Computed values

[DFT-PBE] ordered Zr0.5Ti0.5Ge [Pmmn, no. 59]: atomic volume = 17.8 Å^3/atom
[DFT-PBE] Cu2N2Sr [P2/m, no. 10], (010)-plane biaxial strain: -1.5%: atomic volume = 14.0 Å^3/atom
[HSE06@PBE] AlAsGa2P2 [P3m1, no. 156]: calculated band gap = 1.93 eV
[DFT-PBEsol] GeNa2O3 [Cmc21, no. 36], at 20 GPa: atomic volume = 9.8 Å^3/atom [measured: GeNa2O3 (Cmc21) at ambient pressure: volume = 13.78 Å³/atom (diffraction)]
[revTPSS] Ag2GeO3 [Cmc21, no. 36] (remark: doubtful): DOS near EF (about ±0.4 eV) = 0.063 states/eV per atom
[PET-MAD-S 1.6 (machine-learned potential)] PtSe4Sn [P-3m1, no. 164] (remark: doubtful: it includes the strain energy of another functional's geometry): E_f = -0.42 eV atom⁻¹
[DFT-PBE] Hf4S7Se [Pm] (remark: doubtful: it includes the strain energy of another functional's geometry): E_f = -1.57 eV atom⁻¹
[SevenNet-l3i5 (machine-learned potential)] LaO6Pb2Ta [Amm2, no. 38]: atomic volume = 18.7 Å^3/atom